DFT results

[DFT-PBEsol] ordered Cd0.5Hg0.5S0.5Te0.5 (P3m1, #156), -0.5% biaxial strain in the (0001) plane: length of lattice vector a = 4.352 angstrom, c = 7.200 angstrom, mass density = 6.647 g/cm3, average nearest-neighbour interatomic distance = 2.601 angstrom, min. S–1NN distance = 2.514 angstrom, maximum distance from S to its first-shell neighbors = 2.620 angstrom
[PBE+D3(BJ)] kochkarite (Bi4PbTe7) (P-3m1, #164), +0.8% uniaxial strain along [11-20]: length of lattice vector a = 4.418 angstrom, c = 23.80 angstrom, mass density = 7.956 g/cm3, average nearest-neighbour interatomic distance = 3.121 angstrom, min. Pb–1NN distance = 3.210 angstrom, maximum distance from Pb to its first-shell neighbors = 3.214 angstrom; vs experiment: unstrained Bi4PbTe7 (kochkarite, P-3m1): density = 7.94 g/cm³ (measured specific gravity, natural mineral); unstrained Bi4PbTe7 (trigonal, P-3m1): a = 4.426 Å
[DFT-PBEsol] C54-TiSi2: length of lattice vector a = 4.762 angstrom, b lattice parameter = 8.182 angstrom, c = 8.498 angstrom, mass density = 4.174 g/cm3, average nearest-neighbour interatomic distance = 2.523 angstrom, min. Si–1NN distance = 2.517 angstrom; vs experiment: a = 4.8, b = 8.27, c = 8.55 Å (quoted from Rosenkranz and Frommeyer, on the paper's own axes), density = 4 g/cm³ (orthorhombic)
[DFT-PBE] ordered In2Si0.5Ge1.5O7 (R-3m, #166), -2% uniaxial strain along [1-100]: length of lattice vector a = 6.865 angstrom, c = 16.91 angstrom, mass density = 6.619 g/cm3, average nearest-neighbour interatomic distance = 1.928 angstrom, min. Ge–1NN distance = 1.886 angstrom, maximum distance from Ge to its first-shell neighbors = 1.936 angstrom
[DFT-PBEsol] TiSi2O6 (C2), +1% biaxial strain in the (100) plane: length of lattice vector a = 9.375 angstrom, b lattice parameter = 5.015 angstrom, c = 5.745 angstrom, mass density = 2.460 g/cm3, average nearest-neighbour interatomic distance = 1.647 angstrom, min. Ti–1NN distance = 1.803 angstrom
[DFT-PBE] ordered Mg0.75Zn0.25O (R3m, #160): length of lattice vector a = 3.007 angstrom, c = 60.24 angstrom, mass density = 4.273 g/cm3, average nearest-neighbour interatomic distance = 2.131 angstrom, minimum Zn–neighbor distance d_min = 2.152 angstrom
[DFT-PBEsol] ordered Ga0.25Al0.75N (Cm, #8), +1% biaxial strain in the (001) plane: length of lattice vector a = 11.56 angstrom, b lattice parameter = 3.162 angstrom, c = 5.401 angstrom, mass density = 3.963 g/cm3, average nearest-neighbour interatomic distance = 1.903 angstrom, min. Ga–1NN distance = 1.940 angstrom
[PBE+D3(BJ)] WMoSe4 (P21/m), -2.4% uniaxial strain along [100]: length of lattice vector a = 5.768 angstrom, b lattice parameter = 3.296 angstrom, c = 12.70 angstrom, mass density = 8.207 g/cm3, average nearest-neighbour interatomic distance = 2.542 angstrom, min. Mo–1NN distance = 2.511 angstrom
[rev-vdW-DF2] TaFeSe4 (P-6m2, #187): length of lattice vector a = 3.389 angstrom, c = 12.30 angstrom, mass density = 7.498 g/cm3, average nearest-neighbour interatomic distance = 2.509 angstrom
[DFT-PBE] HgIr4Mn2Ge (R-3m, #166), -3% biaxial strain in the (0001) plane: length of lattice vector a = 4.247 angstrom, c = 22.40 angstrom, mass density = 16.40 g/cm3, average nearest-neighbour interatomic distance = 2.563 angstrom, min. Mn–1NN distance = 2.526 angstrom, maximum distance from Mn to its first-shell neighbors = 3.109 angstrom
[rev-vdW-DF2] MnPS3 (C2/m, #12), -1% biaxial strain in the (001) plane: length of lattice vector a = 5.934 angstrom, b lattice parameter = 10.29 angstrom, c = 6.714 angstrom, mass density = 3.084 g/cm3, average nearest-neighbour interatomic distance = 2.143 angstrom, min. P–1NN distance = 2.039 angstrom; vs experiment: MnPS3 (monoclinic layered, C2/m): a = 6.077, b = 10.55, c = 6.805 Å (powder XRD, on the paper's own axes)
[DFT-PBEsol] Ge5SnSiC5 (Pm, #6), +1% uniaxial strain along [010]: length of lattice vector a = 6.145 angstrom, b lattice parameter = 3.282 angstrom, c = 8.327 angstrom, mass density = 5.638 g/cm3, average nearest-neighbour interatomic distance = 1.933 angstrom, min. C–1NN distance = 1.560 angstrom
[DFT-PBEsol] Sn4In2CuAg9 (Cm, #8), +3% uniaxial strain along [100]: length of lattice vector a = 10.92 angstrom, b lattice parameter = 9.525 angstrom, c = 5.891 angstrom, mass density = 9.435 g/cm3, average nearest-neighbour interatomic distance = 2.846 angstrom, min. Cu–1NN distance = 2.772 angstrom
[DFT-r2SCAN] CdIr4 (R-3m, #166), -0.75% biaxial strain in the (0001) plane: length of lattice vector a = 2.744 angstrom, c = 34.39 angstrom, mass density = 19.58 g/cm3, average nearest-neighbour interatomic distance = 2.707 angstrom, min. Cd–1NN distance = 2.744 angstrom, maximum distance from Cd to its first-shell neighbors = 2.910 angstrom
[DFT-PBEsol] Pd6PtFe7 (P4/mmm, #123), +1.5% biaxial strain in the (001) plane: length of lattice vector a = 2.712 angstrom, c = 25.53 angstrom, mass density = 10.83 g/cm3, average nearest-neighbour interatomic distance = 2.645 angstrom, min. Pt–1NN distance = 2.651 angstrom, maximum distance from Pt to its first-shell neighbors = 2.712 angstrom
[DFT-PBE] BiCoTe (P2/m, #10), +1.2% uniaxial strain along [100]: length of lattice vector a = 5.590 angstrom, b lattice parameter = 3.832 angstrom, c = 6.408 angstrom, mass density = 9.591 g/cm3, average nearest-neighbour interatomic distance = 2.588 angstrom, min. Bi–1NN distance = 2.661 angstrom
[DFT-PBEsol] ordered NaAgSe0.5Te0.5 (P4mm, #99): length of lattice vector a = 4.344 angstrom, c = 7.298 angstrom, mass density = 5.646 g/cm3, average nearest-neighbour interatomic distance = 2.882 angstrom
[DFT-r2SCAN] marcasite-type OsSb2, +1% uniaxial strain along [100]: length of lattice vector a = 6.026 angstrom, b lattice parameter = 6.706 angstrom, c = 3.231 angstrom, mass density = 11.03 g/cm3, average nearest-neighbour interatomic distance = 2.647 angstrom, min. Sb–1NN distance = 2.647 angstrom; vs experiment: OsSb2 (Pnnm): a = 5.938, b = 6.696, c = 3.204 Å (298 K, diffraction, on the paper's own axes); unstrained OsSb2 (loellingite, Pnnm): density = 11.291 g/cm³
[DFT-r2SCAN] FeRuBi2O6 (C2/m, #12), at 3 GPa: length of lattice vector a = 5.852 angstrom, b lattice parameter = 5.406 angstrom, c = 7.856 angstrom, mass density = 8.965 g/cm3, average nearest-neighbour interatomic distance = 2.021 angstrom
[DFT-r2SCAN] Ta4WTi2C7 (Cm): length of lattice vector a = 13.64 angstrom, b lattice parameter = 3.122 angstrom, c = 7.644 angstrom, mass density = 11.96 g/cm3, average nearest-neighbour interatomic distance = 2.172 angstrom, lattice angle β of the conventional cell = 112.0 degrees
[PBE+D3(BJ)] epsilon-InSe: length of lattice vector a = 4.038 angstrom, c = 16.61 angstrom, mass density = 5.487 g/cm3, average nearest-neighbour interatomic distance = 2.662 angstrom, min. In–1NN distance = 2.662 angstrom, maximum distance from In to its first-shell neighbors = 2.794 angstrom; vs experiment: a = 4.005, c = 16.64 Å (X-ray diffraction); InSe (rhombohedral, R3m): density = 5.59 g/cm³
[PBE+D3(BJ)] romarchite (SnO), -1.6% biaxial strain in the (001) plane: length of lattice vector a = 3.776 angstrom, c = 4.796 angstrom, mass density = 6.542 g/cm3, average nearest-neighbour interatomic distance = 2.228 angstrom, min. Sn–1NN distance = 2.228 angstrom, maximum distance from Sn to its first-shell neighbors = 2.228 angstrom; vs experiment: unstrained SnO (B10 type, P4/nmm): a = 3.81, c = 4.82 Å; unstrained SnO (P4/nmm): density = 6.3 g/cm³
[rev-vdW-DF2] ordered W0.5Mo0.5Te2 (P-6m2, #187), +3% biaxial strain in the (0001) plane: length of lattice vector a = 3.656 angstrom, c = 13.89 angstrom, mass density = 8.160 g/cm3, average nearest-neighbour interatomic distance = 2.761 angstrom, min. Mo–1NN distance = 2.760 angstrom, maximum distance from Mo to its first-shell neighbors = 2.760 angstrom
[DFT-r2SCAN] ordered Hf0.25Zr0.25Ti0.5N (Cmmm, #65), +3% biaxial strain in the (001) plane: length of lattice vector a = 6.447 angstrom, b lattice parameter = 9.093 angstrom, c = 3.071 angstrom, mass density = 7.775 g/cm3, average nearest-neighbour interatomic distance = 2.219 angstrom, min. Zr–1NN distance = 2.257 angstrom